Simulation summary

## Mg1 Te1 (Fm3̄m, No. 225), at 0.5 GPa
r²SCAN results
calculated minimum direct band gap: 2.863 eV
experiment: Mg1 Te1 (zincblende, F-43m) at ambient pressure: band gap 3.4 eV (direct, low temperature)

## Ni3FeAl4 (P4/mmm)
PBEsol results
N(E) within ~0.2 eV of EF: 0.602 states/eV per atom
modulus of rigidity (Hill average): 87.66 GPa
Young's modulus (Voigt–Reuss–Hill average): 225.9 GPa
elastic stiffness coefficient c11: 249.9 GPa
elastic stiffness coefficient c12: 136.7 GPa
elastic stiffness coefficient c13: 150.9 GPa

## Ca2 La1 Nb1 O6 (R3, No. 146), -1% biaxial strain in the (0001) plane
MACE-MPA-0 (machine-learned potential) results
E(ε) − E(0): 2.056 meV atom⁻¹
avg. in-plane stress (+ = tension): -2.234 GPa

## ordered VGe₀.₂₅Sn₀.₇₅ (Amm2, No. 38)
rev-vdW-DF2 results
N(E) within ~0.2 eV of EF: 1.149 states/eV per atom

## FePt3 (I4/mmm)
LDA results
N(E) within ~0.2 eV of EF: 1.232 states/eV per atom
average Fermi velocity: 2.635 10⁵ m/s
spin polarization near the Fermi level: -10.24 %
highest spin moment of any atom: 2.990 Bohr magnetons
experiment: FePt3 (Pm-3m): ordered moment 3.3 μB (for Fe, neutron diffraction)

## Ga1 La1 Pt1 (P6₃/mmc, No. 194)
PBEsol results
calculated E_gap: 0.00 eV

## As2 Bi1 Y3 (P3̄m1, No. 164), +0.8% biaxial strain in the (0001) plane
r²SCAN results
cell volume per atom: 27.1 Å3/atom

## Ag2 Pt5 (I4/mmm, No. 139)
r²SCAN results
N(E) within ~0.2 eV of EF: 1.136 states/eV per atom

## Fe2 Ge1 La1 (R3̄m, No. 166)
HSE06 results
calculated E_gap: 0.00 eV

## Pt1 Sn2 (Pnnm, No. 58)
r²SCAN results
cell volume per atom: 23.3 Å3/atom
experiment: Pt1 Sn2 (Fm-3m): volume 22.25 Å³/atom (diffraction)

## CaY2InN (P4/mmm)
PBEsol results
softest optical mode frequency at q = 0 (negative if unstable): 97.13 cm-1

## Mg2CdZnSe4 (R3m)
HSE06 results
remark: without LO-TO splitting
top zone-centre optical mode: 324 cm-1

## zinc-blende CdTe (F-43m), +1% uniaxial strain along [001]
PET-OMat-S (machine-learned potential) results
orientation-averaged phonon thermal conductivity at 300 K: 5.944 W/(m·K)
300 K lattice thermal conductivity (LTC) transverse to the c axis: 5.918 W/(m·K)
lattice thermal conductivity parallel to c (300 K): 5.997 W/(m·K)
average κL at 300 K (isotopically pure): 6.050 W/(m·K)
experiment: unstrained CdTe (F-43m): thermal conductivity 7.5 W/(m K) (300 K), thermal conductivity 0.06 W/(cm K), or 6 W/(m K) (300 K)

## Mo1 N2 V1 (P312, No. 149)
optB88-vdW results
ΔEf: -0.93 eV per atom

## Cs1 S1 Se2 V1 (P1̄, No. 2)
MACE-MPA-0 (machine-learned potential) results
modulus of rigidity (Hill average): 6.06 GPa
Young's modulus (Voigt–Reuss–Hill average): 15.52 GPa
νH: 0.280
polycrystalline P-wave velocity: 2.225 km s⁻¹
isotropic aggregate VS: 1.230 km s⁻¹
Debye characteristic temperature from elastic data: 129.9 K

## Co2 Sc1 Sn1 (Fm3̄m, No. 225)
MS1 results
cell volume per atom: 15.0 Å3/atom
experiment: volume 14.81 Å³/atom (diffraction)

## Ba1 H1 I1 O1 (P6₃mc, No. 186)
MACE-MPA-0 (machine-learned potential) results
bulk modulus: 24 GPa

## Au1 Ni2 Pt3 (P4/mmm, No. 123), at 7.5 GPa
SevenNet-0 (machine-learned potential) results
softest optical mode frequency at q = 0 (negative if unstable): 42.01 cm-1

## Cu1 Sr1 (R3̄m, No. 166), -3% uniaxial strain along [0001]
r²SCAN results
average transverse strain: 0.466 %

## Ba1 O3 Pd1 (P6₃22, No. 182)
PBEsol results
cell volume per atom: 16.7 Å3/atom

## Ag2 As3 Cu1 Sr3 (R32, No. 155), at 6 GPa
TM results
calculated E_gap: 0.00 eV

## weberite-type La₃TaO₇, -1% uniaxial strain along [010]
r²SCAN results
softest optical mode frequency at q = 0 (negative if unstable): 18.96 cm-1
average high-frequency dielectric constant: 4.490
orientationally averaged refractive index in the long-wavelength limit: 2.119

## MgZnPb2As4 (I-4)
PBEsol results
ΔEf: -0.04 eV per atom

## In1 La1 N3 Sc1 (P2/m, No. 10)
PBEsol results
cell volume per atom: 14.0 Å3/atom